Calculated properties

CuBaP (space group P6_3/mmc) by r²SCAN -> density of states within about 0.2 eV of the Fermi energy 0.165 states/eV per atom
RuIr (space group R-3m), +3.6% shear strain between [0001] and [1-100] by LAK -> density of states within about 0.2 eV of the Fermi energy 0.923 states/eV per atom, ⟨vF⟩ 6.884 10⁵ m/s, strain-induced change in total energy 11.45 meV per atom, τ 7.038 GPa
GeV2C2Sn (space group P3m1) by rSCAN -> density of states within about 0.2 eV of the Fermi energy 0.714 states/eV per atom
TiSi2 (space group Immm) by WC -> density of states within about 0.2 eV of the Fermi energy 0.460 states/eV per atom, ⟨vF⟩ 5.917 10⁵ m/s
1T-PdTe2, at 1 GPa by GGA-PBE -> density of states within about 0.2 eV of the Fermi energy 0.499 states/eV per atom
HfZrNi6 (space group P-6m2), +3% uniaxial strain along [11-20] by GGA-PBEsol -> density of states within about 0.2 eV of the Fermi energy 0.274 states/eV per atom
NbSi (space group Cmmm) by SCAN -> density of states within about 0.2 eV of the Fermi energy 0.495 states/eV per atom
Sn4Cu3Au (space group P2/m), at 3 GPa by GGA-PBE -> density of states within about 0.2 eV of the Fermi energy 0.332 states/eV per atom
rock-salt ZrN (space group Fm-3m), -0.8% uniaxial strain along [110] by LDA -> density of states within about 0.2 eV of the Fermi energy 0.324 states/eV per atom, ⟨vF⟩ 10.33 10⁵ m/s
TiV2 (space group Fd-3m) by GGA-PBEsol -> density of states within about 0.2 eV of the Fermi energy 2.653 states/eV per atom
ReTiSe4 (space group P-6m2), at 2 GPa by LDA -> density of states within about 0.2 eV of the Fermi energy 0.785 states/eV per atom, highest spin moment of any atom 0.000 Bohr magnetons
ZrW2TiSi4 (space group Pm), -0.75% biaxial strain in the (001) plane by GGA-PBEsol -> density of states within about 0.2 eV of the Fermi energy 0.661 states/eV per atom
TiZr2HfN4 (space group P2/m) by GGA-PBEsol -> density of states within about 0.2 eV of the Fermi energy 0.377 states/eV per atom
CuAuAs (space group P4/nmm) by GGA-PBEsol -> density of states within about 0.2 eV of the Fermi energy 0.357 states/eV per atom
Se (space group C2/m), at 1 GPa by r²SCAN (remark: doubtful) -> density of states within about 0.2 eV of the Fermi energy 0.127 states/eV per atom
SnCdCu2O4 (space group P-3m1), +1% biaxial strain in the (10-10) plane, other dimensions held by GGA-PBEsol (remark: doubtful) -> density of states within about 0.2 eV of the Fermi energy 0.437 states/eV per atom
HgIn (space group R-3m) by r²SCAN -> density of states within about 0.2 eV of the Fermi energy 0.379 states/eV per atom, ⟨vF⟩ 13.33 10⁵ m/s
AlPN2 (space group P-6m2), on the lattice of AlBN2 by PBE+D3(BJ) -> density of states within about 0.2 eV of the Fermi energy 0.312 states/eV per atom, ⟨vF⟩ 7.063 10⁵ m/s
ZrSiH3 (space group Cmcm) by GGA-PBEsol -> density of states within about 0.2 eV of the Fermi energy 0.166 states/eV per atom
W2MoN3 (space group P-6m2) by GGA-PBE -> density of states within about 0.2 eV of the Fermi energy 0.529 states/eV per atom
C15 Pt2Ca by SCAN -> density of states within about 0.2 eV of the Fermi energy 0.672 states/eV per atom
WTaN2 (space group Imm2), +1% biaxial strain in the (001) plane by LDA -> density of states within about 0.2 eV of the Fermi energy 0.359 states/eV per atom, ⟨vF⟩ 5.319 10⁵ m/s
ThCr2Si2-type Co2LaP2 by vdW-DF-C09 -> density of states within about 0.2 eV of the Fermi energy 0.721 states/eV per atom, electron spin polarization in an energy window around EF 32.34 %, highest spin moment of any atom 0.474 Bohr magnetons; vs lab value: ordered moment = 0.44 μB (tetragonal ThCr2Si2-type, for Co, neutron powder diffraction)
B2 CoSi by GGA-PBEsol -> density of states within about 0.2 eV of the Fermi energy 0.886 states/eV per atom, ⟨vF⟩ 2.544 10⁵ m/s, electron spin polarization in an energy window around EF -53.65 %, highest spin moment of any atom 0.482 Bohr magnetons
ReSTe (space group P-6m2), at 8 GPa by GGA-PBEsol -> density of states within about 0.2 eV of the Fermi energy 0.777 states/eV per atom, highest spin moment of any atom 0.000 Bohr magnetons
Nb2SeTe3, ultrathin sheet, -0.8% uniaxial strain along a shortest lattice vector by GGA-PBEsol -> density of states within about 0.2 eV of the Fermi energy 0.919 states/eV per atom, strain-induced change in total energy 0.461 meV per atom, 2D uniaxial stress σ (positive in tension) -0.249 N/m
body-centered cubic Li by optB88-vdW -> density of states within about 0.2 eV of the Fermi energy 0.463 states/eV per atom, ⟨vF⟩ 8.693 10⁵ m/s, polycrystalline shear modulus in the Voigt-Reuss-Hill approximation 5.18 GPa, Young's modulus (Voigt–Reuss–Hill average) 13.82 GPa, C11 15.59 GPa, C12 12.96 GPa; vs lab value: shear modulus = 4.2 GPa (β (bcc, A2)), Young's modulus = 11.7 GPa (bcc), C11 = 13.5 GPa (bcc, 298 K), C12 = 11.4 GPa (300 K)
2H-NbS2 (space group P63/mmc) by rev-vdW-DF2 -> density of states within about 0.2 eV of the Fermi energy 0.924 states/eV per atom
NbPbO3 (space group Pm-3m) by r²SCAN -> density of states within about 0.2 eV of the Fermi energy 0.389 states/eV per atom
W3Mo5 (space group Im-3m) by AM05 -> density of states within about 0.2 eV of the Fermi energy 0.570 states/eV per atom
Mn2STe (space group P3m1) by GGA-PBEsol (remark: doubtful) -> density of states within about 0.2 eV of the Fermi energy 0.158 states/eV per atom
WC-type TaC (space group P-6m2) by GGA-PBE -> density of states within about 0.2 eV of the Fermi energy 0.842 states/eV per atom, ⟨vF⟩ 3.615 10⁵ m/s